Crystal	Space group	Case	experimental value	Functional	Remark	Result
SrLaZn$_{2}$Si$_{2}$	P$\bar{3}$m1	(0001) biaxial strain, ε$_{∥}$ = +2.25%, ε$_{⊥}$ = 0	-	SevenNet-l3i5 (machine-learned potential)	-	E$_{strained}$ − E$_{unstrained}$ 10.97 meV per atom; mean in-plane stress σ$_{∥}$ (positive = tensile) 3.138 GPa
Y$_{2}$Ni$_{2}$CGe$_{2}$	C2/m	-	-	PET-MAD-S 1.6 (machine-learned potential)	-	volume 16.1 Å³ per atom
Zr5S4	I4/m	at 10 GPa	-	PET-OMat-S (machine-learned potential)	-	volume 18.6 Å³ per atom
Mg$_{2}$LaTaO$_{6}$	R$\bar{3}$	+3% [11$\bar{2}$0] uniaxial strain	-	N12	-	E$_{strained}$ − E$_{unstrained}$ 7.411 meV per atom; σ (uniaxial, tension positive) 6.601 GPa
Ba$_{2}$Rh$_{2}$Zn	C2/c	-	-	DFT (PBEsol)	-	formation energy per atom -0.24 eV per atom
TiNb$_{2}$WCo$_{2}$	I4mm	-	-	SevenNet-0 (machine-learned potential)	-	volume 15.1 Å³ per atom
KSnAs	P6$_{3}$mc	(10$\bar{1}$0) plane strained biaxially by +1%	unstrained KSnAs (P63mc): band gap = 0.65 eV (powder, diffuse reflectance)	HSE06@PBE	-	calculated E$_{gap}$ 0.67 eV
LaIrPdSb$_{2}$	P4/nmm	-1.5% [001] uniaxial strain	-	r2SCAN meta-GGA	-	volume 22.3 Å³ per atom
BeHg$_{2}$SSe$_{2}$	Cmc2$_{1}$	-	-	mBEEF	-	formation energy per atom -0.42 eV per atom
UCd$_{2}$O$_{5}$	C2/c	(001) plane strained biaxially by +2%	-	r2SCAN meta-GGA	without LO-TO splitting	highest optical phonon frequency at Γ 709 cm-1
auric chloride	P2$_{1}$/c	[001], [010] shear strain component = +3%	-	r²SCAN+D3(BJ)	-	median energy of optical transitions 4.520 eV; E$_{strained}$ − E$_{unstrained}$ 0.927 meV per atom; stress in shear 0.379 GPa
Au8In3Sn	R3m	-	-	optB88-vdW	doubtful: it includes the strain energy of another functional's geometry	formation energy per atom -0.03 eV per atom
VMo2Mn6Si3	C2/m	-	-	r2SCAN meta-GGA	-	density of states within about 0.4 eV of the Fermi energy 0.692 states/eV per atom
PuMg$_{2}$	Fd$\bar{3}$m	-	-	HSE06 hybrid DFT	-	calculated E$_{gap}$ 0.00 eV
Ba$_{2}$VInAl$_{2}$S$_{8}$	P$\bar{4}$2m	cell parameters taken from Sr$_{2}$VInAl$_{2}$S$_{8}$	-	MS0	-	max. atomic spin moment m$_{s}$ 1.864 μ_B
BaHfN$_{2}$O$_{8}$	P$\bar{3}$	-	-	HSE06 hybrid DFT	-	density ρ 5.261 g/cc; mean nearest-neighbour distance 1.535 Å; unit cell dimension a 4.708 Å; cell length c 7.759 Å; ⟨d⟩ from the Ba site to its 12 NNs 2.946 Å
orthorhombic SrCuO$_{2}$	-	[001], [100] shear strain component = +1.12%	-	DFT-LDA	-	density of states within about 0.2 eV of the Fermi energy 0.170 states/eV per atom
C$_{12}$H$_{14}$N$_{2}$O$_{2}$S$_{4}$	P2$_{1}$/c	-	-	DSH+SOC	-	calculated minimum direct band gap 3.472 eV
FePt$_{3}$Ni$_{12}$	P4/mmm	-	-	DFT (PBEsol)	-	volume 11.4 Å³ per atom
Ca$_{2}$PbCl$_{6}$	P$\bar{3}$1m	(0001) plane strained biaxially by +1.5%	-	SOGGA11-X	-	calculated E$_{gap}$ 6.60 eV
HfTi3Al8	Cm	-	-	DFT (PBEsol)	-	formation energy per atom -0.43 eV per atom
NiRuF$_{6}$	P312	-	-	LDA+U	-	magnetic moment per atom 0.50 μB per atom
rock-salt CsCl	Fm-3m	-	CsCl (Pm-3m): band gap = 8.3 eV	GW (G₀W₀@PBE)	-	calculated E$_{gap}$ 7.64 eV
Tl$_{2}$LiAgBr$_{2}$Cl$_{2}$	Pmm2	-	-	DFT (PBEsol)	-	193 nm extinction coefficient 1.328
Nb$_{8}$Ni$_{3}$Ru	C2/m	-	-	HISS+SOC	doubtful: it relaxed to a cell whose proportions differ from the given one's by over 8%	volume 15.5 Å³ per atom
Cu$_{2}$CrBr$_{6}$	R3	cell parameters taken from Cu$_{2}$CrCl$_{6}$	-	rev-vdW-DF2+SOC	-	magnetic moment per atom 0.23 μB per atom
orthorhombic potassium metaaluminate	-	(001) plane strained biaxially by +0.8%	KAlO2 (Pbca): a = 5.433, b = 10.924, c = 15.469 Å (295 K, Guinier-Hägg X-ray powder diffraction, on the paper's own axes)	r2SCAN meta-GGA	-	unit cell dimension a 5.462 Å; lattice parameter b 10.97 Å; cell length c 15.36 Å; density ρ 2.831 g/cc; mean nearest-neighbour distance 2.006 Å; shortest O–X distance (X in the first shell) 1.756 Å
Ni$_{8}$N	Fm$\bar{3}$m	+1% [001] uniaxial strain	-	MACE-MPA-0 (machine-learned potential)	-	volume 10.4 Å³ per atom
La$_{6}$In$_{2}$C	Fm$\bar{3}$m	at 1.5 GPa	-	MACE-MPA-0 (machine-learned potential)	-	volume 29.0 Å³ per atom
Fe3Pb	P63/mmc	-	-	SevenNet-0 (machine-learned potential)	-	volume 14.4 Å³ per atom
CaLaNi2Pb2	P-3m1	-	-	PBEsol+DMFT	-	largest long-lived d-shell local moment in the paramagnetic state 0.124 μ_B; maximum instantaneous local moment of a d shell 0.989 μ_B; mass enhancement factor 1.354
Hf2Nb3RuN6	Amm2	-	-	HSE06 hybrid DFT	-	calculated E$_{gap}$ 0.00 eV